Computed values

formula & space group & system & observed & method & remark & result \\
\hline
PbGeSi10 & Cm & - & - & DFT (PBEsol) & doubtful: it includes the strain energy of another functional's geometry & formation energy from the elements 0.12 eV per atom \\
KNaZn2F6 & Fm-3m & - & - & PET-OMAD-S (machine-learned potential) & - & volume 13.0 Å3/atom \\
tetragonal Cs$_2$SnICl$_5$ & I4mm, #107 & +3% biaxial strain in the (100) plane, other dimensions held & - & DFT (PBE) & - & electron effective mass m* 0.63 m₀ \\
spinel Sn$_3$N$_4$ & - & at 6 GPa & Sn3N4 (Fd-3m) at ambient pressure: band gap 1.6 eV (powder, soft X-ray absorption and emission spectroscopy) & DFT (PBEsol) & - & theoretical minimum vertical band gap 0.829 eV \\
monoclinic KFeSe$_2$ & C2/c, #15 & +3% biaxial strain in the (001) plane, other dimensions held & - & PET-OMat-S (machine-learned potential) & not the ground state & ΔE vs. the undeformed cell 4.600 meV/atom; average in-plane stress (tensile positive) 0.799 GPa \\
orthorhombic ZrMoNi$_6$ & Pmm2, #25 & - & - & SevenNet-l3i5 (machine-learned potential) & - & formation energy from the elements -0.28 eV per atom \\
monoclinic In$_2$GaAlO$_6$ & Cm, #8 & +1.5% uniaxial strain along [010] & - & HSE06@PBE & - & theoretical band gap E$_g$ 3.48 eV \\
trigonal InAl$_3$P$_2$As$_2$ & P3m1, #156 & on the lattice of GaAl3P2As2 & - & DFT (PBEsol) & - & electron effective mass m* 0.35 m₀ \\